HSE06 gives a neutral Hf vacancy in a sheet of HfS2 (36-atom cell) (remark: doubtful: the step to a band edge, which was taken from another method's bands, may not hold here) a calculated ε(lowest unoccupied) − ε(highest occupied) of 0.000 eV.

HSE06@PBE gives Ruddlesden-Popper Ba2PbO4 [I4/mmm] a calculated VBM–CBM gap of 2.36 eV. In the lab, it shows a band gap of 1.7 eV (tetragonal, powder).

SevenNet-0 (machine-learned potential) gives Pb6Sn2Se3Te5 [Amm2] an E_form of -0.45 eV per atom.

r2SCAN predicts that neutral interstitial O in SnGe7 [P-43m] (32-atom host supercell) has a density of states within about 0.4 eV of the Fermi energy of 0.032 states/eV per atom.

PBEsol gives Cs3TeH [Pm-3m] a lattice parameter along the a axis of 5.774 Å, a mass density of 4.550 g/cm^3, an average distance from each atom to its closest neighbor of 3.126 Å and an avg. distance from Cs to its 2 NNs of 2.887 Å.

PBEsol gives the (110) surface plane of Ru2Pt [C2/m] (5.2 Å thin film) a surface formation energy of 3.05 J/m^2.

MACE-MPA-0 (machine-learned potential) predicts that GaAs has a V/N of 23.6 Å³/atom. As measured, it has a volume of 22.59 Å³/atom (diffraction).

PBE+D3(BJ) gives a 2D slab of TaS2 [R-3m] (1 monolayer) an E_vac − EF of 5.05 eV. In experiments on TaS2 (P63/mmc), the work function is 5.6 eV.

PET-MAD-S 1.6 (machine-learned potential) predicts that Sn2CGe [P3m1] has an E_form of 0.63 eV per atom.

PBEsol+U predicts that VAl3O6 [R3] has a max. atomic spin moment ms of 1.883 Bohr magnetons.

SevenNet-l3i5 (machine-learned potential) gives Fe2PdPt5 [Fmmm] an incompressibility of 232 GPa.

PBE gives Ge substituting for Al (next to 6 Al, 3 Nb and 3 Ti) in TiNb3Al2C2 [P3m1] (1 in 8) (remark: doubtful: it includes the strain energy of another functional's geometry) a substitution energy E_sub of -0.14 eV.

GFN1-xTB (tight binding) predicts that GaP has a Voigt–Reuss–Hill shear modulus of 37.02 GPa, a polycrystalline Young's modulus (Hill) of 94.25 GPa, an elastic tensor component C11 of 104.3 GPa, an elastic tensor component C12 of 51.71 GPa, an elastic tensor component C44 of 46.52 GPa and a highest Gamma-point phonon wavenumber of the calculated cell of 314.7 cm-1. Experiment gives it a shear modulus of 56.5 GPa, a Young's modulus of 140 GPa, a C11 of 141.2 GPa (zincblende, single crystal, 300 K, n-type, 1-8e16 cm-3), a C12 of 62.53 GPa (single crystal, 300 K) and a C44 of 70 GPa.

PBEsol predicts that In5AlGa2Te8 [C2] has an E_form of -0.22 eV per atom.

r2SCAN predicts that the (001) surface plane of HfTe2 [Fd-3m] (8.4 Å thin film) has an IP of 5.22 eV.

PET-OMat-S (machine-learned potential) predicts that a neutral Hf vacancy (site 2 of 3) in Hf3ZrCN3 [R3m] (32-atom cell, from the pure elements) has an E_form of 2.29 eV.